Calculated properties

formula & symmetry & case & measured & theory & result \\
\hline
LaPt2GeSi & P4/nmm & - & - & MACE-MPA-0 (machine-learned potential) & average volume per atom 19 Å³ per atom \\
ordered Cd$_{0.25}$Hg$_{0.25}$Zn$_{0.5}$S$_{0.5}$Se$_{0.5}$ & No. 156 & SL with (m, n) = (1, 1) & - & GGA-PBEsol & heat of formation -0.5 eV per atom \\
Zr$_{2}$TaTiSi$_{4}$ & No. 6 & SL with (m, n) = (1, 1) & - & AM05 & density of states within about 0.4 eV of the Fermi energy 0.409 states/eV per atom \\
Pb4GeCSn2 & P-4m2 & 1 + 1 superlattice & - & revTPSS & average volume per atom 32 Å³ per atom \\
ordered Sc$_{0.5}$Al$_{0.5}$N & No. 156 & - & - & GGA-PBEsol & average volume per atom 12 Å³ per atom \\
Y$_{2}$TlInO$_{2}$Se$_{2}$ & No. 25 & SL with (m, n) = (2, 2) & - & GGA-PBE & mass per unit volume 4.896 g/cm^3; mean nearest-neighbour distance 2.491 angstrom; lattice constant a 3.815 angstrom; b-axis lattice constant 4.631 angstrom; unit cell dimension c 26.37 angstrom; mean Tl–neighbor distance (4 nearest neighbors) 2.995 angstrom \\
AlBSb$_{2}$ & No. 115 & - & - & PBE+D3(BJ) & average volume per atom 23 Å³ per atom \\
LiGaS$_{2}$ & No. 164 & - & LiGaS2 (Pna21): volume = 19.90 Å³/atom (diffraction) & DFT-LDA & average volume per atom 16 Å³ per atom \\